Computed values

At the DFT (PBEsol) level, SnHf2GeO8 (Immm, No. 71) (uniaxially strained by -1.2% along [100]) shows a static dielectric constant of 18.6. According to DFT (PBEsol), AlSb (F-43m) has a static dielectric constant of 13.2. Experiment gives AlSb (F-43m) a static permittivity of 11 (300 K). At the DFT-LDA level, Mg6S2Se3Te (P3m1, No. 156) shows a static dielectric constant of 7.4. According to DFT (PBE), sulvanite copper tantalum telluride has a static dielectric constant of 9.3. According to DFT (PBE), SnGe2Si3N8 (Pm, No. 6) (+2.4% equibiaxial strain in (010)) has a static dielectric constant of 10.4. At the PBE+D3(BJ) level, ice VIII (water) (I41/amd, No. 141) (-1% equibiaxial strain in (001)) shows a static dielectric constant of 4.5. Experimentally, unstrained H2O (ice, P63/mmc) has a static permittivity of 94 (271 K). At the DFT (PBEsol) level, Zn4Te3S (P-43m, No. 215) (-2.4% (001) biaxial strain, out-of-plane dimension fixed) (remark: doubtful) shows a static dielectric constant of 10.8. According to DFT (PBE), LiBGeO4 (I-4, No. 82) (shear strain of +4.5% between the [110] and [001] directions) has a static dielectric constant of 6.8. Experimentally, unstrained LiBGeO4 (I-4) has a static permittivity of 6.28 (polycrystal, 97% dense, Hakki-Coleman microwave resonator). According to DFT (PBEsol), elpasolite CLYC has a static dielectric constant of 10.1. According to r²SCAN+D3(BJ)-ATM, 2H-gallium phosphide has a static dielectric constant of 11.0. As measured, GaP (zincblende, F-43m) has a static permittivity of 11.1 (300 K). According to DFT (PBEsol), boron nitride (F-43m, No. 216) (+1.5% equibiaxial strain in (111)) has a static dielectric constant of 7.1. In experiments on unstrained BN (cubic, F-43m), the static permittivity is 7.1 (300 K, IR reflectivity). According to PBE+D3(BJ), lanthanum oxyiodide (P4/nmm, No. 129) (remark: doubtful) has a static dielectric constant of 12.1.